Computed values

Within LDA, tetragonal BaCdF4 [P4/mmm, No. 123] is found to have a volume of 15.4 Å³/atom.
cubic AuAlGa [F-43m, No. 216] (periodic 1/1 multilayer) was studied in r²SCAN, where its volume equals 18.3 Å³/atom.
Within RPBE, Cr3Si-type Ti3Hg is found to have a volume of 18.1 Å³/atom. In experiments on Ti3Hg (Pm-3n), the volume is 17.44 Å³/atom (diffraction).
Within LDA, NiAs-type SnCu [P63/mmc] (-1% uniaxial strain along [0001]) is found to have a volume of 17.6 Å³/atom. As measured, unstrained SnCu (P63/mmc) has a volume of 19.33 Å³/atom (diffraction).
BaMg2Sb2 [P-3m1] was studied in AM05, where its volume equals 31.9 Å³/atom. When BaMg2Sb2 (P-3m1) is measured, the volume is 31.92 Å³/atom (diffraction).
Within r²SCAN, cubic Li2PtCl6 [Fm-3m, No. 225] is found to have a volume of 23.8 Å³/atom.
Within PBE, gallium(III) phosphide ((001)-plane biaxial strain: -1.5%) is found to have a volume of 20.6 Å³/atom. As measured, unstrained GaP (F-43m) has a volume of 20.24 Å³/atom (diffraction).
rhombohedral NaNSiO [R3m, No. 160] was studied in WC, where its volume equals 16.3 Å³/atom.